Computed values

* Sc6NiTe2 (P-62m), -2.4% uniaxial strain along [11-20], other dimensions held: LAK density of states within about 0.2 eV of the Fermi level 0.956 states/eV per atom
* Ag3Mo (Fm-3m): PBE (remark: not the ground state; without LO-TO splitting) highest zone-center phonon frequency 165 cm-1
* ordered Si0.5Sn0.5 (R-3m): r2SCAN bulk modulus 56 GPa
* Pb2HfSnO6 (Pmm2): PBE hole mass (harmonic mean over directions) 0.653 m_e
* In2Ga3AlP6 (Cm): PBEsol lattice constant a 20.49 Å, lattice constant b 3.938 Å, lattice constant c 6.493 Å, density 4.131 g/cm³, mean distance to the nearest neighbour 2.383 Å, β of the conventional cell 90.03 °
* CoTiF6 (Fm-3m), biaxially strained by -1.5% in the (001) plane: r2SCAN (remark: not the ground state; doubtful: the cells may be in different spin or electronic states, so their differences needn't come from the stated change) energy relative to the unstrained cell -40.01 meV/atom
* Ti2AgAl (P4/mmm): PBE formation energy -0.19 eV/atom
* AlB3N4 (Imm2), at 3 GPa: LDA (remark: doubtful: the k-points may have missed a band edge, or a crossing of bands) mean electron effective mass 1.33 m_e
* FeMnB (Fmmm): LDA theoretical band gap 0.00 eV
* TiMo2PtS8 (P3m1), biaxially strained by -2% in the (0001) plane: optB88-vdW density of states within about 0.4 eV of the Fermi level 0.311 states/eV per atom
* WTeO6 (P4mm): PBEsol density 6.207 g/cm³, lattice constant a 5.359 Å, lattice constant c 3.796 Å, mean distance from the Te site to its 5 nearest neighbours 1.896 Å
* SnGeSi4 (P-1), -0.5% [010] uniaxial strain: GFN1-xTB (tight binding) volume 23.7 Å³/atom
* RuCu2Al3 (Fmm2): r2SCAN formation energy -0.22 eV/atom
* Ba2LaNbO6 (P4/mmm), at 7.5 GPa: SevenNet-0 (machine-learned potential) volume 16.0 Å³/atom; vs experiment: Ba2LaNbO6 (C2/m) at ambient pressure: volume 15.61 Å³/atom (300 K, diffraction)
* ordered Ba0.5Sr0.5NbO3 (Fm-3m): PBE volume 13.7 Å³/atom
* ordered Hf0.5Zr0.5N (P4/mmm), at 3 GPa: PBE density of states within about 0.2 eV of the Fermi level 0.305 states/eV per atom, mean Fermi velocity 10.18 10⁵ m/s